First-principles data

Task: estimate the MACE-MPA-0 (machine-learned potential) result for CsCl-type lanthanum monophosphide.
Answer: mean atomic volume 24.3 Å3/atom
When LaP (Fm-3m) is measured, the volume is 27.18 Å³/atom (diffraction).

Q: What does rev-vdW-DF2 give for SnGeS$_{2}$Se$_{2}$ (Cm) (+2% biaxial strain in the (100) plane)?
A: The mean atomic volume is 23.4 Å3/atom.

Task: estimate the MS-PBEl result for LuV$_{2}$ (P6/mmm).
Answer: mean atomic volume 17.8 Å3/atom

Q: What does DFT (PBEsol) give for Sr6TeS4Se (C2/m) (at 1.5 GPa)?
A: The mean atomic volume is 27.9 Å3/atom.

Task: estimate the SevenNet-0 (machine-learned potential) result for Y$_{4}$CdAuZn$_{2}$ (Pmm2).
Answer: mean atomic volume 24.0 Å3/atom

Q: What does DFT (PBEsol) give for V$_{5}$Se$_{4}$ (I4/m) (at 8 GPa)?
A: The mean atomic volume is 14.5 Å3/atom.

Task: estimate the r2SCAN+rVV10 result for VHf$_{2}$Se$_{6}$ (P$\bar{3}$1m).
Answer: mean atomic volume 23.7 Å3/atom

Task: estimate the r2SCAN+D3(BJ) result for 1T-tantalum disulphide (P$\bar{3}$m1).
Answer: mean atomic volume 19.3 Å3/atom
As measured, TaS2 (Fmm2) has a volume of 35.06 Å³/atom (diffraction).